ordered In₀.₅Sc₀.₅N [#156], at 12 GPa by DFT-PBEsol → volume 13.1 Å³/atom
InS [#160], with the lattice vectors of InSe by PET-OMat-S+D3(BJ) (machine-learned potential) (remark: without LO-TO splitting) → highest zone-center phonon frequency 259 cm-1; vs experiment: unstrained InS (Pnnm): highest zone-centre phonon = 317.6 cm⁻¹ (single crystal, 300 K, Raman scattering)
ordered In₀.₅Ga₀.₅P [#156], +2% uniaxial deformation along [11-20] by HSE06@PBE → computed band gap 1.28 eV; vs experiment: unstrained In0.5Ga0.5P (alloy, F-43m): band gap = 1.9 eV (298 K, direct, random alloy (disordered Ga/In))
SnGe₄SiN₈ [#6], -0.8% uniaxial deformation along [100] by HSE06@PBE → computed smallest direct gap 3.329 eV
Li6O2ClBr [P4/mmm], +2% biaxial strain in the (001) plane by DFT (LDA) (remark: doubtful) → hole mass (harmonic mean over directions) 1.060 m_e
Al₂GeSiO₇ [#8], +1% biaxial strain parallel to (001) by SevenNet-0 (machine-learned potential) → energy relative to the unstrained cell 1.536 meV/atom, mean in-plane stress, positive in tension 2.241 GPa
Sn₂Cd₂STe₃ [#47] by DFT-PBE (remark: doubtful: it includes the strain energy of another functional's geometry) → formation energy -0.29 eV/atom
TaZr₂TiSe₈ [#12] by DFT (r2SCAN) (remark: doubtful: the average over energy may be far from the value at the Fermi level itself, and can even change the other way) → density of states within about 0.4 eV of the Fermi level 0.306 states/eV per atom
Ga₂CdZn₂GeO₈ [#8], -0.5% uniaxial deformation along [010] by WC → computed band gap 0.56 eV
MnCrTe₂ [#51], Pmc2₁ symmetry before relaxation by DFT-PBEsol → density 7.155 g/cm³, mean distance to the nearest neighbour 2.760 Å, lattice constant a 5.822 Å, lattice constant b 4.058 Å, lattice constant c 7.114 Å, shortest distance from Cr to another atom 2.754 Å
AlB3N4 [Imm2] by PBE0@PBE → computed band gap 4.62 eV
SnO₂ [#137] by DFT-PBE → volume 11.8 Å³/atom; vs experiment: SnO2 (P42/mnm): volume = 11.92 Å³/atom (diffraction)
BiNbLi₂O₆ [#148], -3% biaxial strain parallel to (11-20) by r2SCAN+rVV10 → lowest optical phonon at the zone centre (negative if imaginary) 67.03 cm⁻¹
ordered Si₀.₅Ge₂.₅N₄ [#6], (010)-plane biaxial strain: -3%, cell clamped out of plane by DFT-PBEsol (remark: doubtful) → hole mass (harmonic mean over directions) 1.706 m_e, energy relative to the unstrained cell 33.82 meV/atom
HfGeO₄ [#65] by SevenNet-l3i5 (machine-learned potential) (remark: without LO-TO splitting) → highest zone-center phonon frequency 758 cm-1
YLaO₃ [#156] by SCAN → computed smallest direct gap 4.875 eV
IrPt₃Si₄ [#6], +3% biaxial strain parallel to (001) by DFT-PBE → volume 15.6 Å³/atom
klockmannite CuSe [P63/mmc] by DFT-PBEsol (remark: doubtful: it includes the strain energy of another functional's geometry) → formation energy -0.10 eV/atom; vs experiment: formation enthalpy = -39.5 kJ/mol (α, 298.15 K, direct synthesis calorimetry)
NaScSe2O6 [Pnma], +4.5% shear strain between [010] and [100] by DFT (r2SCAN) (remark: doubtful: two programs disagree under PBEsol) → mean electron effective mass 3.02 m_e
ordered Ga₀.₆Al₀.₄Sb [#160] by DFT-PBE (remark: doubtful: the gap is so narrow that the bands may be crossed or inverted) → computed smallest direct gap 0.128 eV; vs experiment: Ga0.6Al0.4Sb (alloy, F-43m): band gap = 1.16 eV (300 K, cast ingot, p-type 8.6e17 to 2.8e18 cm-3, optical)
Ga4PAs3 [Amm2], on the lattice of In4PAs3 by DFT-PBEsol → lowest optical phonon at the zone centre (negative if imaginary) 67.75 cm⁻¹
zinc-blende ZnSe by rSCAN → formation energy -0.84 eV/atom; vs experiment: formation enthalpy = -163.2 kJ/mol (298 K)
MoTiPdSe₆, 2D slab, in-plane ε_xx = ε_yy = +1.2% by vdW-DF-cx → density of states within about 0.2 eV of the Fermi level 0.247 states/eV per atom
MnS [P63mc], at 2 GPa by DFT-PBE (remark: doubtful) → volume 13.1 Å³/atom; vs experiment: MnS (F-43m) at ambient pressure: volume = 21.95 Å³/atom (diffraction)